Simulation summary

According to r2SCAN+D3(BJ), Al2Ga2InAs5 [Cm] (-1% (001) biaxial strain) has a CBM effective mass of 0.09 mₑ.
At the r2SCAN level, K2BiNbO6 [Fm-3m] (remark: doubtful) shows a hole effective mass (harmonic mean over directions) of 1.509 mₑ.
At the PBEsol level, ThCr2Si2-type Pd2BaAs2 [I4/mmm] (+1.2% (001) biaxial strain) shows an electronic DOS in a window of about ±0.2 eV centered on the Fermi energy of 0.433 states/eV per atom, an E(ε) − E(0) of 2.316 meV atom⁻¹ and an average in-plane stress (tensile positive) of 1.501 GPa.
In experiments on unstrained MoSi2 (I4/mmm), the highest zone-centre phonon is 440 cm⁻¹ (Raman scattering). According to PET-OMAD-S (machine-learned potential), β-MoSi2 [P6222] (+1.2% (0001) biaxial strain) (remark: without LO-TO splitting) has a maximum zone-center phonon frequency (no LO-TO splitting) of 406 1/cm.